* VMnIrNi in Pmmm, No. 47, +2% uniaxial deformation along [100], cell otherwise fixed: r²SCAN (remark: doubtful) D(E) averaged from about 0.2 eV below to about 0.2 eV above EF 0.767 states/eV per atom, mean Fermi velocity ⟨vF⟩ 3.211 10⁵ m/s, degree of spin polarisation around EF -45.44 %, maximum spin magnetic moment on a single atom 3.487 μB, E_strained − E_unstrained 4.167 meV/atom, uniaxial tensile stress (negative in compression) 5.056 GPa
* Zr3FeRh2 in P4/mmm, No. 123: LAK D(E) averaged from about 0.2 eV below to about 0.2 eV above EF 0.755 states/eV per atom, degree of spin polarisation around EF 13.15 %, maximum spin magnetic moment on a single atom 2.249 μB
* ScAgGa in P-6m2, No. 187: mBEEF D(E) averaged from about 0.2 eV below to about 0.2 eV above EF 0.650 states/eV per atom, mean Fermi velocity ⟨vF⟩ 4.600 10⁵ m/s
* ZrTiC2 in Pmmn, No. 59: SG4 D(E) averaged from about 0.2 eV below to about 0.2 eV above EF 0.152 states/eV per atom
* CdAg in I4_1/amd, No. 141: MS1 D(E) averaged from about 0.2 eV below to about 0.2 eV above EF 0.267 states/eV per atom
* HfVInC in P-3m1, No. 164: r²SCAN D(E) averaged from about 0.2 eV below to about 0.2 eV above EF 0.534 states/eV per atom
* Mn2CoGa in F-43m, No. 216, (001) plane strained biaxially by +2.4%: AM05 D(E) averaged from about 0.2 eV below to about 0.2 eV above EF 1.204 states/eV per atom, mean Fermi velocity ⟨vF⟩ 1.771 10⁵ m/s, degree of spin polarisation around EF -35.13 %, maximum spin magnetic moment on a single atom 2.916 μB
* Ca2PtAuN in P4/mmm: LDA D(E) averaged from about 0.2 eV below to about 0.2 eV above EF 0.413 states/eV per atom
* SrLaZr2O6 in I-42m, No. 121, using the SrLaTi2O6 cell parameters: r²SCAN+rVV10 D(E) averaged from about 0.2 eV below to about 0.2 eV above EF 0.281 states/eV per atom
* fcc aluminium, under +2.25% shear between [001] and [110]: r²SCAN D(E) averaged from about 0.2 eV below to about 0.2 eV above EF 0.349 states/eV per atom, mean Fermi velocity ⟨vF⟩ 15.37 10⁵ m/s, direction-averaged Drude plasma frequency 12.35 eV, orientation-averaged ρλ product 5.401 10⁻¹⁶ Ω m², E_strained − E_unstrained 1.317 meV/atom, shear stress 1.249 GPa; vs experiment: unstrained Al (Fm-3m): plasma energy = 12.5 eV (298 K, intraband Drude strength, optical), product of resistivity and mean free path = 7.6 10⁻¹⁶ Ω m² (single crystal, by Fuchs' model, residual resistivity against thickness)
* Ti3TaAl2C2 in P3m1, No. 156: HSE06 D(E) averaged from about 0.2 eV below to about 0.2 eV above EF 0.231 states/eV per atom
* BaPt3B2 in P6/mmm, No. 191, using the BaRh3B2 cell parameters: r²SCAN+SOC D(E) averaged from about 0.2 eV below to about 0.2 eV above EF 0.521 states/eV per atom
* EuLaPt2Zn2 in P-3m1: HSE06 D(E) averaged from about 0.2 eV below to about 0.2 eV above EF 0.562 states/eV per atom, degree of spin polarisation around EF 3.89 %, maximum spin magnetic moment on a single atom 6.996 μB
* TaPd2 in Immm, +2.4% biaxial strain in the (001) plane: MS2 (remark: doubtful: the average over energy may be far from the value at the Fermi level itself, and can even change the other way) D(E) averaged from about 0.2 eV below to about 0.2 eV above EF 0.617 states/eV per atom
* Ta2NbRu in P4/mmm, No. 123: PBEsol D(E) averaged from about 0.2 eV below to about 0.2 eV above EF 0.504 states/eV per atom, mean Fermi velocity ⟨vF⟩ 5.599 10⁵ m/s
* SnPbGe3Si3 in Pm, -2% biaxial strain in the (001) plane: r²SCAN+SOC D(E) averaged from about 0.2 eV below to about 0.2 eV above EF 0.063 states/eV per atom
* VPd3Au2 in Cmmm, No. 65: r²SCAN (remark: not the ground state) D(E) averaged from about 0.2 eV below to about 0.2 eV above EF 0.592 states/eV per atom, degree of spin polarisation around EF 38.87 %, maximum spin magnetic moment on a single atom 1.981 μB
* CaMgAgY in F-43m, +3.6% uniaxial strain along [110]: r²SCAN D(E) averaged from about 0.2 eV below to about 0.2 eV above EF 0.743 states/eV per atom, mean Fermi velocity ⟨vF⟩ 4.487 10⁵ m/s, E_strained − E_unstrained 6.057 meV/atom, uniaxial tensile stress (negative in compression) 2.092 GPa
* LaScSe2 in P4/mmm, No. 123, using the YScSe2 cell parameters: r²SCAN+rVV10 D(E) averaged from about 0.2 eV below to about 0.2 eV above EF 0.590 states/eV per atom, mean Fermi velocity ⟨vF⟩ 6.285 10⁵ m/s
* HgScAu2Si2 in P-6m2, +3% biaxial strain in the (0001) plane: M06-SX D(E) averaged from about 0.2 eV below to about 0.2 eV above EF 0.240 states/eV per atom
* TaNb3AsBi3 in Pmm2: r²SCAN D(E) averaged from about 0.2 eV below to about 0.2 eV above EF 0.259 states/eV per atom
* Hf2AlC in R3m, No. 160: HSE03 D(E) averaged from about 0.2 eV below to about 0.2 eV above EF 0.221 states/eV per atom, mean Fermi velocity ⟨vF⟩ 6.534 10⁵ m/s
* HfAuAgZn in F-43m, No. 216, using the HfAuCuZn cell parameters: PBEsol+SOC D(E) averaged from about 0.2 eV below to about 0.2 eV above EF 0.337 states/eV per atom
* Sn2C in Fm-3m, No. 225: TASK D(E) averaged from about 0.2 eV below to about 0.2 eV above EF 0.244 states/eV per atom, mean Fermi velocity ⟨vF⟩ 8.528 10⁵ m/s